Simulation summary

stannite-type Cu$_{2}$ZnSiTe$_{4}$, -1.5% [110] uniaxial strain by B3LYP (remark: doubtful: the k-points may have missed a band edge, or a crossing of bands) => calculated band gap 1.2 eV; vs experiment: unstrained Cu2ZnSiTe4 (tetragonal, I-42m): band gap 1.47 eV
Ti5Pd (Cmmm) by HSE03 => calculated band gap 0.0 eV
Ga$_{3}$AlN$_{4}$ (R$\bar{3}$m, no. 166), in the Sc$_{3}$AlN$_{4}$ lattice by revTPSS => calculated band gap 0.6 eV; vs experiment: Ga3AlN4 (alloy, P63mc): band gap 3.95 eV (film, 106 nm, 300 K, spectroscopic ellipsometry)
Cu2GeS2Se (Imm2), +1% biaxial strain in the (001) plane, other dimensions held by r²SCAN+D3(BJ)-ATM => calculated band gap 0.0 eV